Compound & Symmetry & Case & Method & Result & lab value \\
\hline
Co3Al2B2 & Cmmm & - & DFT-r2SCAN & largest atomic magnetic moment 0.84 Bohr magnetons; saturation magnetisation μ_0M_s 0.39 T; magnitude of the spin polarisation of the Fermi-level density of states 5 %; E(lowest non-FM order) − E(FM) 22 meV per magnetic atom & - \\
Cu$_2$Al$_2$Se$_3$S & C2 & - & r2SCANh & magnetization M 0.0 Bohr magnetons per atom & - \\
Th-Fe-Al compound ThFe$_4$Al$_8$ & I4/mmm & - & DFT-r2SCAN & calculated bandgap 0.0 eV & - \\
AgZnGaTe3 & C2221 & - & DFT-r2SCAN & magnetization M 0.0 Bohr magnetons per atom & - \\
marcasite-type nickel diantimonide & - & - & DFT-r2SCAN & ΔE$_f$ -0.2 eV per atom & formation enthalpy -74.1 kJ/mol (ε) \\
Hf-Ta-Os compound Hf$_5$TaOs$_4$ & P4/mmm & compare: mixture & PBEsol against the same mixture relaxed again & PBEsol decomposition energy ΔE$_{decomp}$ (compound minus competing-phase mixture) 32 meV/atom & - \\
stibnite diantimony trisulfide & Pnma & scheme: MBD-FI, parts: chains & HSE06 without dispersion (on r2SCAN+rVV10's structures) & interchain binding energy (HSE06, no dispersion correction) 121 meV/Å & - \\
lithium strontium antimonide (LiSrSb) & Pnma & - & r2SCAN+rVV10 & incompressibility 37 GPa & - \\
nickel tantalum oxide (NiTaO$_4$) & Cmmm & - & DFT-r2SCAN & ΔE$_f$ -2.2 eV per atom & - \\
β-anhydrous magnesium sulfate & - & - & the RPA on formation and cohesion (on r2SCAN's orbitals) & RPA atomization energy per atom 4.44 eV per atom; ΔE$_f$^RPA -2.12 eV per atom & formation enthalpy -1290 kJ/mol (powder, 298.15 K, HCl solution calorimetry by Ko and Daut); MgSO4 (phase not stated): cohesive energy 4.668 eV per atom (from formation enthalpy) \\
MAX-phase V$_2$GaC & - & - & PBEsol+DMFT at 600 K with a fixed double counting, paramagnetic & band gap of the paramagnetic state from DMFT 0.0 eV; DFT+DMFT mass enhancement factor 1.23; Sommerfeld constant per formula unit calculated within DMFT 6.7 mJ/(mol K²); maximum root-mean-square z component of the instantaneous local moment in DMFT 1.80 Bohr magnetons; largest screened local moment along one axis from paramagnetic DMFT 0.14 Bohr magnetons & - \\
Ca3Si2P4 & P21/c & - & diffusion Monte Carlo on cohesion (with LDA's fixed nodes, against r2SCAN) & ΔE$_{coh}$ (DMC − DFT) -0.18 eV per atom & - \\
aluminum tin oxide (Al$_4$SnO$_7$) & Pmn2$_1$ & - & G0W0 from HSE06 & minimum direct energy gap E$_g$ from HSE06-based G₀W₀ 6.87 eV; minimum direct gap minus fundamental gap (G0W0 on HSE06) 0.44 eV & - \\
Rb$_2$GeTeO$_6$ & R3 & - & AFQMC on cohesion (against r2SCAN) & cohesive energy correction ΔE$_{coh}$ from AFQMC 0.00 eV per atom & - \\
AgHg2BSe4 & I-4 & - & r2SCAN+rVV10 & ΔE$_f$ -0.2 eV per atom & - \\
Fe3Ir8 & C2/m & - & r2SCAN+rVV10 & average volume per atom 14 Å³/atom & - \\
barium tritelluride (BaTe$_3$) & P$\bar{4}$2$_1$m & - & HSE06, with r2SCAN's spin-orbit correction & calculated absorber band gap in the cell 1.38 eV & - \\
AsS$_2$ (10$\bar{1}$) & P2$_1$ & - & r2SCAN+rVV10 & ionisation energy 5.7 eV & - \\
bismuth iron oxide (Bi$_2$Fe$_4$O$_9$) & Pbam & - & PBEsol+DMFT at 600 K & proportion of states on the magnetic ions at that gap's poorer edge 6 % & - \\
Co-Ga-Sn compound Co$_3$GaSn$_5$ & C2/m & - & DFT-r2SCAN & mass per unit volume 7.53 g/cm³; decomposition energy ΔE$_d$ (compound minus competing phases) 123 meV/atom; cohesive energy 3.62 eV per atom; density of states at the Fermi level 0.23 per eV per atom & - \\
Cu3Si & P63/mmc & (21-30) surface & DFT-r2SCAN & surface energy σ 1.3 J/m^2 & - \\
magnesium beryllium selenide (MgBeSe$_2$) & Pna2$_1$ & - & DFT-r2SCAN & average volume per atom 21 Å³/atom & - \\
Pr3Ge2Si2 & Immm & - & DFT-r2SCAN & incompressibility 81 GPa & - \\
magnesium tungsten oxide (MgW$_2$O$_6$) & Pmn2$_1$ & - & r2SCAN+U & magnetization M 0.0 Bohr magnetons per atom & - \\
ScInTe3 & Cmc21 & - & the RPA on formation and cohesion (on r2SCAN's orbitals) & RPA atomization energy per atom 3.51 eV per atom; ΔE$_f$^RPA -0.897 eV per atom & - \\
Na-Pt-Pb compound NaPtPb$_2$ & Cmcm & - & revTPSS & magnetization M 0.0 Bohr magnetons per atom & - \\
CuAlGeS$_4$ & I$\bar{4}$ & - & DFT-HSE06 & calculated minimum direct energy gap 3.17 eV & - \\
β-Ti$_3$Au (321) & Pm$\bar{3}$n & - & DFT-r2SCAN & electron work function 3.6 eV & - \\
titanium oxide (Ti$_6$O) & P$\bar{3}$1c & (11$\bar{2}$2)-oriented surface & DFT-r2SCAN & electron work function 3.9 eV & - \\
zinc manganese sulfide (Zn$_3$MnS$_4$) & P3m1 & (11$\bar{2}$0)-oriented surface & DFT-r2SCAN & ionisation energy 6.0 eV & - \\
silver rhodium sulfide (AgRhS$_2$) & P2$_1$/m & - & DFT-r2SCAN & magnetization M 0.0 Bohr magnetons per atom & - \\
Zn$_5$Se$_4$S & R3m & - & DFT-HSE06 & magnetization M 0.0 Bohr magnetons per atom & - \\